DFT results

N12 predicts that PtSi (C2/m) has an electronic DOS in a window of about ±0.2 eV centered on the Fermi energy of 0.254 states/eV per atom.
LDA gives ScTe (P63/mmc) (-1% biaxial strain in the (0001) plane) an electronic DOS in a window of about ±0.2 eV centered on the Fermi energy of 0.533 states/eV per atom, an energy difference ΔE with respect to the unstrained lattice of 1.202 meV atom⁻¹ and a mean in-plane stress (negative in compression) of -0.877 GPa.
mBEEF predicts that Co2Pt2PdNi (P4mm) (+0.75% biaxial strain in the (001) plane) has an electronic DOS in a window of about ±0.2 eV centered on the Fermi energy of 0.869 states/eV per atom, a spin polarisation in the vicinity of the Fermi level of -65.72 % and a maximum atom-resolved spin moment of 2.136 μB.
optPBE-vdW predicts that orthorhombic Cu₄Al₃ (Immm, No. 71) has an electronic DOS in a window of about ±0.2 eV centered on the Fermi energy of 0.179 states/eV per atom.
AM05 gives trigonal Ag₂Si₃ (P3̄m1, No. 164) (fixed Pt₂Si₃ cell) an electronic DOS in a window of about ±0.2 eV centered on the Fermi energy of 0.365 states/eV per atom.
r²SCAN gives monoclinic Sc₂Nb₂Fe₂SiGe₃ (Cm, No. 8) (under biaxial strain of +1.5% in the (100) plane) an electronic DOS in a window of about ±0.2 eV centered on the Fermi energy of 0.660 states/eV per atom, an energy difference ΔE with respect to the unstrained lattice of 5.792 meV atom⁻¹ and a mean in-plane stress (negative in compression) of 3.794 GPa.
r²SCAN gives Ta3Sn (Pm-3n) (at 6 GPa) an electronic DOS in a window of about ±0.2 eV centered on the Fermi energy of 1.054 states/eV per atom.
r²SCAN predicts that cubic Mn₆FeAlO₂ (Fm3̄m, No. 225) has an electronic DOS in a window of about ±0.2 eV centered on the Fermi energy of 0.407 states/eV per atom, a spin polarisation in the vicinity of the Fermi level of 27.85 %, a polycrystalline shear modulus in the Voigt-Reuss-Hill approximation of 69.25 GPa, a Hill-averaged Young's modulus of 167.3 GPa, a second-order elastic constant C11 of 167.8 GPa and a second-order elastic constant C12 of 59.30 GPa.
rev-vdW-DF2 predicts that Pd2NiSi4 (C2/m) has an electronic DOS in a window of about ±0.2 eV centered on the Fermi energy of 0.343 states/eV per atom.
WC predicts that hexagonal ordered Ta₀.₅Nb₀.₅C (P6̄m2, No. 187) (P = 5 GPa) has an electronic DOS in a window of about ±0.2 eV centered on the Fermi energy of 0.399 states/eV per atom and an average band velocity magnitude at E_F of 4.449 10⁵ m/s.
HSE gives hexagonal ZrTe (P6̄m2, No. 187) (under uniaxial strain of -3% in the [11̄00] direction) an electronic DOS in a window of about ±0.2 eV centered on the Fermi energy of 0.074 states/eV per atom.
r²SCAN gives tetragonal Ni₅GeSi (P4/mmm, No. 123) (under biaxial strain of -1% in the (110) plane) an electronic DOS in a window of about ±0.2 eV centered on the Fermi energy of 0.244 states/eV per atom, an energy difference ΔE with respect to the unstrained lattice of 2.486 meV atom⁻¹ and a mean in-plane stress (negative in compression) of -3.411 GPa.
r²SCAN gives ZrTiPd2 (P4/mmm) (-1.5% biaxial strain in the (001) plane, other dimensions held) an electronic DOS in a window of about ±0.2 eV centered on the Fermi energy of 0.829 states/eV per atom, an average band velocity magnitude at E_F of 4.080 10⁵ m/s, an energy difference ΔE with respect to the unstrained lattice of 7.825 meV atom⁻¹ and a mean in-plane stress (negative in compression) of -5.091 GPa.
MS1 gives tetragonal Ti₂TaOs (P4/mmm, No. 123) an electronic DOS in a window of about ±0.2 eV centered on the Fermi energy of 0.863 states/eV per atom and an average band velocity magnitude at E_F of 4.002 10⁵ m/s.
GGA-PBEsol gives trigonal AuPbBi (P3m1, No. 156) an electronic DOS in a window of about ±0.2 eV centered on the Fermi energy of 0.458 states/eV per atom and an average band velocity magnitude at E_F of 9.451 10⁵ m/s.
GGA-PBEsol predicts that trigonal ThCu₂Sb₂ (P3̄m1, No. 164) (under biaxial strain of +0.75% in the (0001) plane) has an electronic DOS in a window of about ±0.2 eV centered on the Fermi energy of 0.174 states/eV per atom, an energy difference ΔE with respect to the unstrained lattice of 1.471 meV atom⁻¹ and a mean in-plane stress (negative in compression) of 1.427 GPa.
GGA-PBEsol gives tetragonal Hf₅Fe₄Al (P4/mmm, No. 123) an electronic DOS in a window of about ±0.2 eV centered on the Fermi energy of 0.582 states/eV per atom, a maximum atom-resolved spin moment of 0.613 μB, a spin-orbit-induced magnetic anisotropy energy (positive for an easy axis) of -0.005 meV atom⁻¹, a K_u of -0.050 MJ/m³, a local orbital moment on the most magnetic species of 0.009 μB and a polycrystalline shear modulus in the Voigt-Reuss-Hill approximation of 61.62 GPa.
TM gives monoclinic Ag₆AlSn₃ (Cm, No. 8) (remark: doubtful) an electronic DOS in a window of about ±0.2 eV centered on the Fermi energy of 0.301 states/eV per atom.
LDA predicts that tetragonal La₂Pd₂In (P4/mbm, No. 127) has an electronic DOS in a window of about ±0.2 eV centered on the Fermi energy of 0.578 states/eV per atom.
HSE gives Cu2Sb-type MnAlGe (P4/nmm, No. 129) (under uniaxial strain of +1% in the [100] direction) an electronic DOS in a window of about ±0.2 eV centered on the Fermi energy of 0.258 states/eV per atom, a spin polarisation in the vicinity of the Fermi level of -10.60 % and a maximum atom-resolved spin moment of 3.865 μB. In experiments on unstrained MnAlGe (P4/nmm), the ordered moment is 1.4 μB (powder, for Mn, neutron diffraction).
r²SCAN predicts that tetragonal Mg₂Sc₂Hf (I4/mmm, No. 139) (fixed Mg₂Sc₂Ti cell) has an electronic DOS in a window of about ±0.2 eV centered on the Fermi energy of 0.716 states/eV per atom.
vdW-DF3-opt2 predicts that cubic Rh₇Ag (Fm3̄m, No. 225) (under biaxial strain of +1.2% in the (001) plane) has an electronic DOS in a window of about ±0.2 eV centered on the Fermi energy of 1.633 states/eV per atom, an energy difference ΔE with respect to the unstrained lattice of 4.201 meV atom⁻¹ and a mean in-plane stress (negative in compression) of 3.829 GPa.
GGA-PBEsol gives hexagonal CuO (P6₃mc, No. 186) an electronic DOS in a window of about ±0.2 eV centered on the Fermi energy of 1.181 states/eV per atom.
vdW-DF-cx predicts that rhombohedral Sr₂AuAl (R3m, No. 160) has an electronic DOS in a window of about ±0.2 eV centered on the Fermi energy of 0.786 states/eV per atom and an average band velocity magnitude at E_F of 3.635 10⁵ m/s.
OFR2 gives Ti3RuZn2 (P4/mmm) an electronic DOS in a window of about ±0.2 eV centered on the Fermi energy of 0.440 states/eV per atom.
SCAN gives cubic Hf₄BP₃ (Pm3̄m, No. 221) an electronic DOS in a window of about ±0.2 eV centered on the Fermi energy of 0.332 states/eV per atom.
r2SCAN-L gives CoIrGeSi3 (R3m) an electronic DOS in a window of about ±0.2 eV centered on the Fermi energy of 0.331 states/eV per atom.
TASK gives orthorhombic CuAlGaTe₄ (P222, No. 16) an electronic DOS in a window of about ±0.2 eV centered on the Fermi energy of 0.498 states/eV per atom.
OFR2 predicts that TiGaBr6 (R-3) has an electronic DOS in a window of about ±0.2 eV centered on the Fermi energy of 0.304 states/eV per atom.
LDA gives cubic Ca₂WInO₆ (Fm3̄m, No. 225) (P = 2 GPa) (remark: doubtful: the average over energy may be far from the value at the Fermi level itself, and can even change the other way) an electronic DOS in a window of about ±0.2 eV centered on the Fermi energy of 0.704 states/eV per atom.
GGA-PBEsol gives monoclinic RuAu₅ (C2/m, No. 12) an electronic DOS in a window of about ±0.2 eV centered on the Fermi energy of 0.569 states/eV per atom.
BEEF-vdW predicts that orthorhombic Mn₂Mo₂Cr₃Ru (Pmmm, No. 47) (P = 9 GPa) (remark: doubtful) has an electronic DOS in a window of about ±0.2 eV centered on the Fermi energy of 1.033 states/eV per atom, a spin polarisation in the vicinity of the Fermi level of 34.53 % and a maximum atom-resolved spin moment of 2.759 μB.